Task: estimate the r2SCAN+U result for NaCo5O6 (space group P1).
Answer: magnetic moment 0.17 μB per atom

Q: What does diffusion Monte Carlo on cohesion (with LDA's fixed nodes) give for tetragonal CuCsH₄ (space group P4/mmm)?
A: The DMC cohesive energy is 2.09 eV atom⁻¹.

Task: estimate the r2SCAN result for hexagonal NiMoP₂ (space group P6₃/mmc).
Answer: average energy of the filled Mo d states -3.61 eV

Task: estimate the mBJ result for rhombohedral Ca₃Cs₂Ge₈ (space group R-3).
Answer: theoretical E_g^dir − E_g (mBJ) 0.00 eV

Q: What does HSE06 give for BeP2O6 (space group I-42d)?
A: The theoretical E_g (direct) is 8.28 eV.

In the lab, Na2Zn(SeO4)2·2H2O (P-1) shows a volume of 10.91 Å³/atom (diffraction).
Task: estimate the r2SCAN+rVV10 result for triclinic Na₂Zn(SeO₄)₂·2H₂O (space group P-1).
Answer: V/N 10.5 Å³/atom

Q: What does r2SCAN give for rhombohedral Zr₂CaCs₂F₁₂ (space group R-3m)?
A: The magnetic moment is 0.00 μB per atom.

Task: estimate the r2SCAN+D4 result for monoclinic H₂S₃O₄Cl₈ (space group C2).
Answer: V/N 23.2 Å³/atom

Experimentally, CsPbBr3 (Pnma) has a density of 4.87 g/cm³ (orthorhombic, 300 K).
Q: What does r2SCAN+rVV10 give for orthorhombic CsPbBr3 (space group Pnma)?
A: The theoretical density is 4.96 g/cm³ and the cohesive energy per atom is 3.12 eV atom⁻¹.

Task: estimate the r2SCAN result for tetragonal WZrLi₂N₄ (space group I-4).
Answer: magnetic moment 0.00 μB per atom

As measured, Na2SnS3 (α (low-temperature), monoclinic, C2/c) has a density of 3.39 g/cm³ (experimental density).
Q: What does r2SCAN give for Na2SnS3 (space group Cc)?
A: The theoretical density is 2.87 g/cm³ and the cohesive energy per atom is 3.32 eV atom⁻¹.

Task: estimate the r2SCAN+D4 result for triclinic Se₆Br₃Cl (space group P1).
Answer: E_f -0.12 eV atom⁻¹

Q: What does r2SCAN+rVV10 give for orthorhombic MnNBr (space group Pmmn)?
A: The maximum local moment m_max is 2.69 Bohr magnetons, the saturation magnetization is 0.70 T, the magnitude of the spin polarisation P at the Fermi energy is 100 % and the magnetic energy difference ΔE = E_other − E_FM (lowest-energy other order) is 0.0 meV per magnetic atom.

Task: estimate the PBE result for tetragonal Ni₂LaB₂ (space group I4/mmm).
Answer: magnetic moment 0.00 μB per atom

Task: estimate the HSE06 result for rhombohedral HfSc₂CaO₆ (space group R3).
Answer: theoretical band gap 6.34 eV

Task: estimate the r2SCAN+U result for monoclinic TaCrF₈ (space group C2/c).
Answer: theoretical density 3.68 g/cm³ and E_compound − E_competing phases 78 meV per atom